{"formula": "mercury chromium selenide", "sg": "Fd-3m", "xc": "BLYP", "atomic volume [Å^3/atom]": 24.6}
{"formula": "α-BaZn2As2", "sg": "Pnma", "xc": "HSE06+D3", "a-axis lattice constant [angstrom]": 9.827, "b-axis length [angstrom]": 4.178, "c [angstrom]": 10.745, "expt.": "a = 10.01, b = 4.246, c = 10.91 Å (diffraction, on the paper's own axes)"}